DFT results

Ba3SSe2 [P-3m1]
functional: M06-HF
calculated band gap: 7.5 eV

ordered Ta0.5Nb0.5Ru [P4/mmm]
functional: PBEsol
calculated band gap: 0.0 eV

lead magnesium zinc selenide (PbMg2ZnSe4) [Pm], lattice fixed to that of PbCd2ZnSe4
functional: PBEsol+D3(BJ)
calculated band gap: 0.7 eV

zirconium niobium carbide (ZrNb3C3) [R3m], at 3 GPa
functional: PBEsol
calculated band gap: 0.0 eV

Ag2Rh3Zn [P4/mmm], on the lattice of Ag2Cu3Zn
functional: PBEsol
calculated band gap: 0.0 eV

La2GeTiO6 [R-3]
functional: HSE06
calculated band gap: 2.4 eV

Mg2Al2S3Te2 [P-3m1], at 3 GPa
functional: HSE06+D3
calculated band gap: 2.8 eV

Ba3ZnN2O [P4/mmm]
functional: revTPSS
calculated band gap: 0.4 eV

HgSO4 [Pmn21]
functional: PBEsol
calculated band gap: 1.4 eV
experiment: band gap 4.13 eV (298 K, UV-Vis-NIR transmittance)

yttrium gallium nitride (YGa3N4) [R3m]
functional: r2SCAN+D3(BJ)-ATM
calculated band gap: 1.8 eV

ScSbO4 [Cmmm], ε_[010] = +1.6%, uniaxial
functional: r2SCAN
calculated band gap: 2.3 eV

half-Heusler CuMgBi [F-43m]
functional: r2SCAN
calculated band gap: 0.0 eV

sodium rhodium selenide (NaRhSe2) [R-3m], lattice fixed to that of NaRhS2
functional: PBEsol
calculated band gap: 0.6 eV

K5LiO2Po [P4/mmm]
functional: DD-RSH-CAM
calculated band gap: 3.0 eV

ordered Zr0.5Ti0.5CoCuIn [P-4m2]
functional: HSE06
calculated band gap: 0.0 eV

Sc2S2Te [Immm], (100)-plane biaxial strain: +4.5%, cell clamped out of plane
functional: PBEsol0
calculated band gap: 2.2 eV

scandium titanium sulfide (ScTiS) [P4/nmm]
functional: HISS
calculated band gap: 0.0 eV

GaAl3Sb3As [Pmm2]
functional: HSE06
calculated band gap: 1.2 eV

ordered Sc0.5Al0.25Ga0.25N [R3m]
functional: HSE06
calculated band gap: 1.8 eV

tin titanium sulfide (Sn2TiS6) [C2/m]
functional: HISS+SOC
calculated band gap: 1.2 eV

intermetallic In2ScTi5Ag4 [I4/mmm]
functional: PBEsol+DMFT
calculated band gap: 0.0 eV

ordered Mg0.5Hg0.5Se [P-4m2], (001) biaxial strain, ε = +3.6%
functional: PBEsol
calculated band gap: 0.5 eV

ordered AlP0.25As0.5Sb0.25 [P-42m], under uniaxial strain of +2.4% in the [110] direction, other dimensions fixed
functional: PBEsol
calculated band gap: 0.5 eV

barium niobium tin oxide (Ba3NbSn2O9) [P-3m1]
functional: vdW-DF-cx
calculated band gap: 0.0 eV